DFT results

monoclinic SbP<sub>4</sub>TaO<sub>10</sub> in Pc, #7, -1.5% biaxial strain in the (010) plane, other dimensions held / PBE / directionally averaged hole effective mass (harmonic mean) 1.627 m_0 / strain-induced change in total energy 1.970 meV atom⁻¹ / average in-plane stress (tensile positive) -1.426 GPa
TiZr2MoB8 in Pmmm / PBEsol / formation energy from the elements -0.91 eV per atom
FeB-type titanium monosilicide in Pnma, #62, +2% uniaxial strain along [010], other dimensions held / PBE / density of electronic states g(E) within roughly 0.2 eV on either side of the Fermi level 0.281 states/eV per atom
zinc-blende CdSe in F-43m / r2SCAN (remark: doubtful) / average volume per atom 28.9 A^3/atom [observed: CdSe (P63mc): volume 28.05 Å³/atom (diffraction)]
orthorhombic ordered Ta<sub>0.2</sub>Nb<sub>0.8</sub>P in Amm2, #38 / PET-OMat-S (machine-learned potential) (remark: without LO-TO splitting) / top zone-centre optical mode 379 1/cm
rhombohedral LiAlSn<sub>2</sub>O<sub>6</sub> in R3, #146, +2.4% biaxial strain in the (0001) plane / SevenNet-l3i5 (machine-learned potential) / average volume per atom 11.3 A^3/atom
tetragonal ordered PbHf<sub>0.5</sub>Ti<sub>0.5</sub>O<sub>3</sub> in I4mm, #107 / LDA / calculated E<sub>g</sub> 2.26 eV
monoclinic ordered PbS<sub>0.9</sub>Se<sub>0.1</sub> in C2/m, #12, +3% uniaxial strain along [001] / r2SCAN / strain-induced change in total energy 4.668 meV atom⁻¹ / uniaxial tensile stress (negative in compression) 1.861 GPa
lithium niobite (LiNbO<sub>2</sub>), +1% biaxial strain in the (0001) plane / PBEsol / unit-cell parameter a 2.920 angstrom / lattice parameter c 10.35 angstrom / theoretical density 5.726 g/cm^3 / mean nearest-neighbour distance 2.122 angstrom / minimum first-shell distance around Li 2.118 angstrom / longest Li bond length in the first coordination shell 2.118 angstrom [observed: unstrained LiNbO2 (P63/mmc): a = 2.921, c = 10.459 Å (diffraction)]
trigonal HfSSe in P3m1, #156 / PET-OMAD-S+D3(BJ) (machine-learned potential) / C<sub>44</sub> 21.49 GPa
tetragonal VMoC<sub>2</sub> in P4/mmm, #123, on the lattice of VNbC2 / PBEsol / density of electronic states g(E) within roughly 0.2 eV on either side of the Fermi level 0.586 states/eV per atom / average band velocity magnitude at E<sub>F</sub> 5.253 10⁵ m/s / shear modulus (VRH average) 179.7 GPa / Hill-averaged Young's modulus 442.3 GPa / C<sub>11</sub> 504.7 GPa / C<sub>12</sub> 181.3 GPa
hexagonal Li<sub>9</sub>Ge<sub>4</sub> in P6<sub>3</sub>/mmc, #194 / revPBE+D3(BJ) / density of electronic states g(E) within roughly 0.4 eV on either side of the Fermi level 0.201 states/eV per atom
Cu3Au-type TiZn<sub>3</sub> / PBEsol / density of electronic states g(E) within roughly 0.2 eV on either side of the Fermi level 0.769 states/eV per atom / average band velocity magnitude at E<sub>F</sub> 3.657 10⁵ m/s / shear modulus (VRH average) 49.36 GPa / Hill-averaged Young's modulus 129.4 GPa / C<sub>11</sub> 142.5 GPa / C<sub>12</sub> 99.47 GPa
tetragonal Ta<sub>3</sub>W<sub>3</sub>N<sub>4</sub> in P4mm, #99 / WC / density of electronic states g(E) within roughly 0.2 eV on either side of the Fermi level 0.284 states/eV per atom
CuInO2 in P4mm / PW91 / density of electronic states g(E) within roughly 0.2 eV on either side of the Fermi level 0.372 states/eV per atom
tetragonal ordered Ni<sub>3</sub>Ge<sub>0.5</sub>Si<sub>0.5</sub> in P4/mmm, #123, -3.6% biaxial strain in the (001) plane / r2SCAN (remark: doubtful) / density of electronic states g(E) within roughly 0.2 eV on either side of the Fermi level 0.399 states/eV per atom